First-principles data

crystal	space group	case	measured	theory	result
CdMg2PAs	P3m1	(0001) in-plane biaxial strain of +2.4%, no out-of-plane cell relaxation	-	PBE0@PBE	theoretical band gap 1.33 eV
ordered MgGe0.5Si0.5N2	Pc	-	-	GGA-PBEsol	bulk modulus 166 GPa
cubic barium zirconium oxide	Pm-3m	-	band gap 5.0 eV (perovskite, powder, optical spectroscopy)	GW (G0W0@PBEsol)	theoretical band gap 4.68 eV
AsPN2Br4	Cm	-	-	PET-MAD-S 1.6+D3(BJ) (machine-learned potential)	volume 27.9 Å³/atom
karrooite (MgTi2O5)	Cmcm	-	band gap 3.4 eV (pseudobrookite)	GGA-PBEsol	theoretical band gap 2.76 eV
Al2GaP3	P3m1	(11-20)-plane biaxial strain: -0.5%	-	GGA-PBEsol	theoretical band gap 1.37 eV
CaF2-type cobalt disilicide	-	(110)-plane biaxial strain: -1.5%	unstrained CoSi2 (Fm-3m): volume 12.87 Å³/atom (diffraction)	vdW-DF2	volume 13.5 Å³/atom
thallium monoiodide (TlI)	-	freestanding sheet, under an in-plane biaxial strain of +1%	-	DFT-LDA	ionization energy 5.33 eV